First-principles data

When HfMoS2Te2 in P-6m2 is calculated with vdW-DF-cx, the volume is 21.9 Å³ per atom. We ran BEEF-vdW on F6SrW in Fm-3m (starting from the Fm-3m structure) and found that its volume is 21.9 Å³ per atom. When H6PdRb2 in Fm-3m (under biaxial strain of +1% in the (001) plane) is calculated with PBEsol0, the volume is 16.9 Å³ per atom. When Zr3Ni4Ge2Si2 in Immm (+1% biaxial strain in the (010) plane) is calculated with HISS, the volume is 14.5 Å³ per atom. When PtIrGeSi in Pm (-0.75% biaxial strain in the (010) plane) is calculated with DFT (PBEsol), the volume is 15.0 Å³ per atom. We ran MACE-MPA-0 (machine-learned potential) on AsAuO2Ti4 in P-6m2 (remark: doubtful: it relaxed to a cell whose proportions differ from the given one's by over 8%) and found that its volume is 13.1 Å³ per atom. When CrPt6V in P4/mmm is calculated with r2SCAN meta-GGA, the volume is 14.8 Å³ per atom. When Ir7Ni2 in P-31m is calculated with PET-OMat-S (machine-learned potential), the volume is 13.8 Å³ per atom. When unstrained Sr2MnWO6 (P21/c) is measured, the volume is 12.92 Å³/atom (diffraction). When Sr2MnWO6 in P21/c (+2.4% biaxial strain in the (100) plane) is calculated with DFT (PBEsol) (remark: not the ground state), the volume is 13.0 Å³ per atom. When O5Ti4 in I4/m (under biaxial strain of +1% in the (001) plane) is calculated with r2SCAN meta-GGA, the volume is 10.2 Å³ per atom. When Cu2MoPt3 in P4/mmm (under biaxial strain of -0.5% in the (001) plane) is calculated with r2SCAN meta-GGA, the volume is 14.0 Å³ per atom. When ordered PtS1.6Se0.4 in P-3m1 (under an applied pressure of 1.5 GPa) is calculated with HSE06+D3, the volume is 18.0 Å³ per atom. When Bi2Ca2CsRb in P4mm is calculated with DFT (PBEsol), the volume is 42.8 Å³ per atom. When Ti6CrSb2 in Amm2 (at 9 GPa) is calculated with DFT (PBEsol), the volume is 16.1 Å³ per atom. We ran r2SCAN meta-GGA on BaO4Tl2 in Cmcm and found that its volume is 15.8 Å³ per atom. When Hf5Al2N3 in R-3m (-1% uniaxial strain along [11-20]) is calculated with DFT (PBEsol), the volume is 14.5 Å³ per atom. When ordered Sn0.5Ge0.5 in P63mc is calculated with AM05, the volume is 28.9 Å³ per atom. We ran r2SCAN meta-GGA on CoPu2 in P-62m (under biaxial strain of +2.4% in the (0001) plane) (remark: doubtful: it relaxed to a cell whose proportions differ from the given one's by over 8%) and found that its volume is 22.2 Å³ per atom. When AuNaS2 in Cmcm is calculated with DFT (PBEsol), the volume is 25.6 Å³ per atom. We ran DFT (PBEsol) on ordered Cs0.75Na0.25Te in Immm (-0.8% uniaxial deformation along [001]) and found that its volume is 46.9 Å³ per atom. When Ga4GeSe3 in P2/c is calculated with r2SCAN meta-GGA, the volume is 20.1 Å³ per atom. When Cu4Pt3 in R3m is calculated with DFT (PBEsol), the volume is 13.2 Å³ per atom. As measured, unstrained La4PdO7 (C2/m) has a volume of 15.51 Å³/atom (diffraction). We ran MACE-MPA-0+D3(BJ) (machine-learned potential) on La4PdO7 in C2/m (-1.5% uniaxial strain along [100]) and found that its volume is 15.4 Å³ per atom. We ran vdW-DF2 on InNiPdSn in P4mm and found that its volume is 21.1 Å³ per atom. We ran r2SCAN meta-GGA on Br2LiO4Sb3 in Amm2 (under biaxial strain of -1% in the (100) plane) and found that its volume is 17.3 Å³ per atom. In experiments on SSn (Pnma), the volume is 24.31 Å³/atom (diffraction). We ran PET-MAD-S 1.6 (machine-learned potential) on SSn in Pm-3m and found that its volume is 21.9 Å³ per atom. When TiFe4Ir in F-43m is calculated with r2SCAN meta-GGA (remark: doubtful), the volume is 12.9 Å³ per atom. When NS2 in P42nm is calculated with r²SCAN+D3(BJ), the volume is 19.4 Å³ per atom. We ran EAM (force field) on TaMoNiAl in F-43m (+1.5% uniaxial strain along [001]) and found that its volume is 15.7 Å³ per atom. We ran r²SCAN+rVV10 on HfSe2Te6Zr3 in P2/m (under biaxial strain of -2.4% in the (010) plane) and found that its volume is 28.8 Å³ per atom. When AlMg3Zr4 in P4/mmm is calculated with rVV10, the volume is 21.2 Å³ per atom. Measurements on C10H9BrClNO2 (P21) at ambient pressure find a volume of 10.69 Å³/atom (110 K, diffraction). We ran r²SCAN+D3(BJ) on C10H9BrClNO2 in P21 (under an applied pressure of 4 GPa) and found that its volume is 9.0 Å³ per atom.